Task: estimate the HSE06+D3(BJ) result for SiS in Cmc21 (remark: without LO-TO splitting).
Answer: highest phonon wavenumber at q = 0 (without LO–TO splitting) 618 1/cm

Task: estimate the DFT (r2SCAN) result for orthorhombic Cu5Ga in Cmmm, orthorhombic (remark: without LO-TO splitting).
Answer: highest phonon wavenumber at q = 0 (without LO–TO splitting) 237 1/cm

Q: What does PET-MAD-S 1.6 (machine-learned potential) give for Li5Br4F in R-3m (remark: without LO-TO splitting)?
A: The highest phonon wavenumber at q = 0 (without LO–TO splitting) is 407 1/cm.

Q: What does DFT (r2SCAN) give for chalcopyrite MgGeAs2 (remark: without LO-TO splitting)?
A: The highest phonon wavenumber at q = 0 (without LO–TO splitting) is 293 1/cm.

Task: estimate the PET-OMat-S (machine-learned potential) result for cubic Au2In in Fd-3m, cubic (remark: without LO-TO splitting).
Answer: highest phonon wavenumber at q = 0 (without LO–TO splitting) 194 1/cm

Q: What does DFT-PBEsol give for orthorhombic LaNi2BiC in Cmcm, orthorhombic (remark: without LO-TO splitting)?
A: The highest phonon wavenumber at q = 0 (without LO–TO splitting) is 927 1/cm.

Q: What does DFT-PBEsol give for monoclinic HgZn3S2Se2 in Pm, monoclinic (+2% uniaxial strain along [100]) (remark: without LO-TO splitting)?
A: The highest phonon wavenumber at q = 0 (without LO–TO splitting) is 314 1/cm.

Q: What does DFT (r2SCAN) give for hexagonal MnAl5 in P-62m, hexagonal (+1.5% biaxial strain in the (0001) plane) (remark: without LO-TO splitting)?
A: The highest phonon wavenumber at q = 0 (without LO–TO splitting) is 414 1/cm.

Q: What does PET-OMat-S (machine-learned potential) give for orthorhombic Ru5Si in Cmmm, orthorhombic (remark: without LO-TO splitting)?
A: The highest phonon wavenumber at q = 0 (without LO–TO splitting) is 257 1/cm.

Task: estimate the GFN1-xTB (tight binding) result for zinc-blende GaAs in F-43m (+2.4% uniaxial strain along [111]) (remark: without LO-TO splitting).
Answer: highest phonon wavenumber at q = 0 (without LO–TO splitting) 211 1/cm
When unstrained GaAs (F-43m) is measured, the highest zone-centre phonon is 269.1 cm⁻¹ (polycrystal, 295 K, micro-Raman).

Task: estimate the DFT (LDA) result for YTeBr in Pmmn (+2% biaxial strain in the (001) plane, other dimensions held) (remark: without LO-TO splitting).
Answer: highest phonon wavenumber at q = 0 (without LO–TO splitting) 198 1/cm

Q: What does DFT-PBEsol give for beta-HgS in F-43m (+3.6% shear strain between [110] and [001]) (remark: without LO-TO splitting)?
A: The highest phonon wavenumber at q = 0 (without LO–TO splitting) is 173 1/cm.
Measurements on HgS (F-43m) find a highest zone-centre phonon of 177 cm⁻¹ (film, optical spectra).

Q: What does MACE-MPA-0 (machine-learned potential) give for In2Al5As4Sb3 in R3m (remark: without LO-TO splitting)?
A: The highest phonon wavenumber at q = 0 (without LO–TO splitting) is 341 1/cm.

Q: What does MACE-MPA-0 (machine-learned potential) give for tetragonal Ba2TaSnO6 in P4/mmm, tetragonal (-0.75% uniaxial strain along [110]) (remark: without LO-TO splitting)?
A: The highest phonon wavenumber at q = 0 (without LO–TO splitting) is 547 1/cm.

Q: What does DFT (r2SCAN) give for orthorhombic GeS2 in Fdd2, orthorhombic (+0.8% uniaxial strain along [010]) (remark: without LO-TO splitting)?
A: The highest phonon wavenumber at q = 0 (without LO–TO splitting) is 433 1/cm.

Task: estimate the BEEF-vdW result for MnAlSi in I4mm (remark: without LO-TO splitting).
Answer: highest phonon wavenumber at q = 0 (without LO–TO splitting) 490 1/cm